Compound	Symmetry	Method	Remark	Result	measured
rock-salt BaS	Fm-3m	optB86b-vdW	-	lattice constant a 6.366 Å	a = 6.35 Å (rock salt, 298 K)
DyAs	Fm-3m	BEEF-vdW	-	lattice constant a 5.833 Å	a = 5.78 Å (NaCl type)
CdO	Fm-3m	optB88-vdW	-	lattice constant a 4.742 Å	a = 4.695 Å (cubic)
Ag6Mo10O33	P-1	revPBE+D3	D3 may have made this false	lattice constant a 7.556 Å; lattice constant b 8.289 Å; lattice constant c 11.486 Å; cell angle α 81.41 degrees; cell angle β 77.55 degrees; cell angle γ 73.76 degrees	-
CrF2	P21/c	r2SCAN meta-GGA	-	lattice constant a 3.586 Å; lattice constant b 4.655 Å; lattice constant c 5.506 Å; cell angle β 121.65 degrees	a = 3.513, b = 4.713, c = 5.565 Å (293 K, powder XRD, on the paper's own axes)
monoclinic double perovskite Sr2YbNbO6	-	PBE0	-	lattice constant a 5.774 Å; lattice constant b 5.833 Å; lattice constant c 10.001 Å; cell angle β 125.06 degrees	a = 5.79, b = 5.817 Å (295 K, neutron powder diffraction, on the paper's own axes)
α-Ti3AlC2	-	vdW-DF-cx	-	lattice constant a 3.058 Å; lattice constant c 18.534 Å	a = 3.084, c = 18.63 Å (powder, Powder XRD)
wurtzite CdS	-	r2SCAN meta-GGA	-	lattice constant a 4.164 Å; lattice constant c 6.766 Å	a = 4.13, c = 6.69 Å (wurtzite)
wolframite-type InTaO4	-	vdW-DF3-opt2	-	lattice constant a 4.851 Å; lattice constant b 5.827 Å; lattice constant c 5.186 Å; cell angle β 91.26 degrees	a = 4.829, b = 5.779, c = 5.159 Å (powder XRD, on the paper's own axes)
otavite (CdCO3)	R-3c	MS2	-	lattice constant a 4.937 Å; lattice constant c 16.357 Å	a = 4.921, c = 16.297 Å (powder XRD)
Ca2Ge	Pnma	AM05	-	lattice constant a 7.518 Å; lattice constant b 4.824 Å; lattice constant c 8.970 Å	a = 7.734, b = 4.834, c = 9.069 Å (diffraction, on the paper's own axes)
Li3Al2	R-3m	PBE0	-	lattice constant a 4.430 Å; lattice constant c 14.171 Å	a = 4.482, c = 14.18 Å (powder X-ray diffraction)
K2Sn2S5	C2/c	r2SCANh	-	lattice constant a 11.125 Å; lattice constant b 7.833 Å; lattice constant c 11.635 Å; cell angle β 108.36 degrees	-
zinc blende BeSe	F-43m	r2SCAN meta-GGA	-	lattice constant a 5.170 Å	a = 5.13 Å (sphalerite)
LiBa4Ta3O12	P63mc	DFT (PBEsol)	-	lattice constant a 5.762 Å; lattice constant c 19.029 Å	a = 5.802, c = 19.085 Å (diffraction)
w-InN	-	r2SCANh	-	lattice constant a 3.537 Å; lattice constant c 5.700 Å	a = 3.548, c = 5.703 Å
tetragonal V5Si3	-	OFR2	-	lattice constant a 9.323 Å; lattice constant c 4.685 Å	a = 9.43 Å (W5Si3 type)
alpha-Mg3Sb2	-	PBE+D3	-	lattice constant a 4.522 Å; lattice constant c 7.137 Å	a = 4.582, c = 7.244 Å (hexagonal)
zinc blende BSb	-	RPBE	-	lattice constant a 5.309 Å	-
chalcopyrite CdSiP2	-	vdW-DF2	-	lattice constant a 5.860 Å; lattice constant c 10.763 Å	a = 5.678, c = 10.423 Å (tetragonal)
Sr2(VO)3(SeO3)5	Pnma	r2SCANh	-	lattice constant a 16.817 Å; lattice constant b 10.647 Å; lattice constant c 9.048 Å	a = 16.921, b = 10.644, c = 9.059 Å (293 K, diffraction, on the paper's own axes)
TlPbI3	Cmcm	rVV10	-	lattice constant a 4.668 Å; lattice constant b 15.039 Å; lattice constant c 11.955 Å	a = 4.625, b = 14.885, c = 11.857 Å (diffraction, on the paper's own axes)
cubic SrGeO3	-	r2SCAN+D4	-	lattice constant a 3.795 Å	-
NdB4	P4/mbm	HSE06+D3	-	lattice constant a 7.143 Å; lattice constant c 4.066 Å	a = 7.219, c = 4.102 Å (tetragonal)
ZrIrSn	P-62c	B3LYP	-	lattice constant a 7.403 Å; lattice constant c 7.486 Å	a = 7.321, c = 7.322 Å (single crystal, single-crystal X-ray diffraction)
CsErZnTe3	Cmcm	BLYP	-	lattice constant a 4.541 Å; lattice constant b 17.811 Å; lattice constant c 11.989 Å	a = 4.36, b = 16.706, c = 11.534 Å (153 K, diffraction, on the paper's own axes)
Cs2ZnGe3S8	P21/c	PBE0	it relaxed far from the starting structure	lattice constant a 7.337 Å; lattice constant b 17.067 Å; lattice constant c 15.757 Å; cell angle β 120.97 degrees	-
Pb4Ga4GeS12	P-421c	DFT-LDA	-	lattice constant a 12.513 Å; lattice constant c 5.919 Å	a = 12.673, c = 6.128 Å (tetragonal)
Pb3BiV3O12	Cc	BEEF-vdW	-	lattice constant a 11.060 Å; lattice constant b 15.653 Å; lattice constant c 9.556 Å; cell angle β 125.32 degrees	-
CaNb2O6	Pbcn	r2SCAN+D4	-	lattice constant a 14.973 Å; lattice constant b 5.752 Å; lattice constant c 5.207 Å	a = 14.986, b = 5.748, c = 5.225 Å (powder, X-ray diffraction, on the paper's own axes)
Rh2S3	Pbcn	rVV10	-	lattice constant a 8.638 Å; lattice constant b 6.101 Å; lattice constant c 6.252 Å	a = 8.462, b = 5.985, c = 6.138 Å (diffraction, on the paper's own axes)
delta-WC	-	r2SCANh	-	lattice constant a 2.905 Å; lattice constant c 2.830 Å	a = 2.906, c = 2.837 Å (simple hexagonal, 298 K)